Simulation summary

Task: estimate the r2SCAN+rVV10 result for orthorhombic Be(N3)Cl (Pmma) (remark: without LO-TO splitting).
Answer: highest phonon wavenumber at q = 0 (without LO–TO splitting) 2442 cm⁻¹

Q: What does DFT-r2SCAN give for hexagonal Ac3CuGeO7 (P63) (remark: without LO-TO splitting)?
A: The highest phonon wavenumber at q = 0 (without LO–TO splitting) is 742 cm⁻¹.

Task: estimate the DFT-r2SCAN result for rhombohedral CsCaTaO4 (R-3) (remark: without LO-TO splitting).
Answer: highest phonon wavenumber at q = 0 (without LO–TO splitting) 856 cm⁻¹

Task: estimate the r2SCAN+rVV10 result for rhombohedral Na2CuSbCl6 (R3) (remark: without LO-TO splitting).
Answer: highest phonon wavenumber at q = 0 (without LO–TO splitting) 274 cm⁻¹

Task: estimate the DFT-r2SCAN result for monoclinic Cd2Ti3O8 (C2/m) (remark: without LO-TO splitting).
Answer: highest phonon wavenumber at q = 0 (without LO–TO splitting) 701 cm⁻¹

Task: estimate the r2SCAN+rVV10 result for Ag3TaTe4 (P-43m) (remark: without LO-TO splitting).
Answer: highest phonon wavenumber at q = 0 (without LO–TO splitting) 199 cm⁻¹

Task: estimate the DFT-HSE06 result for RbInW2O8 (P-3m1) (remark: without LO-TO splitting).
Answer: highest phonon wavenumber at q = 0 (without LO–TO splitting) 1037 cm⁻¹

Task: estimate the DFT-r2SCAN result for monoclinic TlAlV2O8 (C2/m) (remark: without LO-TO splitting).
Answer: highest phonon wavenumber at q = 0 (without LO–TO splitting) 973 cm⁻¹

Q: What does DFT-r2SCAN give for NaLi3Zr2N4 (P-3m1) (remark: without LO-TO splitting)?
A: The highest phonon wavenumber at q = 0 (without LO–TO splitting) is 662 cm⁻¹.

Task: estimate the DFT-r2SCAN result for rhombohedral GaGeSiAs (R3m) (remark: without LO-TO splitting).
Answer: highest phonon wavenumber at q = 0 (without LO–TO splitting) 406 cm⁻¹

Q: What does DFT-r2SCAN give for monoclinic Ga2O3 (gallium oxide) (Cc) (remark: without LO-TO splitting)?
A: The highest phonon wavenumber at q = 0 (without LO–TO splitting) is 785 cm⁻¹.
Measurements on Ga2O3 (beta (monoclinic), C2/m) find a highest zone-centre phonon of 766.2 cm⁻¹ (single crystal, Raman spectroscopy).

Q: What does DFT-r2SCAN give for rhombohedral NaInO2 (sodium indate) (R-3m) (remark: without LO-TO splitting)?
A: The highest phonon wavenumber at q = 0 (without LO–TO splitting) is 493 cm⁻¹.